When ordered NbI2.5Br1.5 (space group P1) is calculated with r2SCAN+rVV10, the volume is 34.0 Å³ per atom.
We ran HSE06 hybrid DFT on Sc2PtHgSn2 (space group R3m) and found that its volume is 22.8 Å³ per atom.
When Ti3Ta2Al15 (space group Fmmm) is calculated with DFT (PBE), the volume is 15.9 Å³ per atom.
We ran DFT (PBE) on NbWB (space group Cmcm) and found that its volume is 13.0 Å³ per atom.
We ran r2SCAN meta-GGA on ScAgSn (space group Pnma) and found that its volume is 21.4 Å³ per atom. In experiments on ScAgSn (P-62m), the volume is 20.94 Å³/atom (293 K, diffraction).
We ran DFT (PBE) on LiAlSi2N4 (space group Cmc21) and found that its volume is 9.8 Å³ per atom.
When BaZrB2S6 (space group R-3) is calculated with r2SCAN+rVV10, the volume is 23.9 Å³ per atom.
When Tl2MnSnSe4 (space group I-42m) is calculated with r2SCAN+rVV10, the volume is 27.2 Å³ per atom.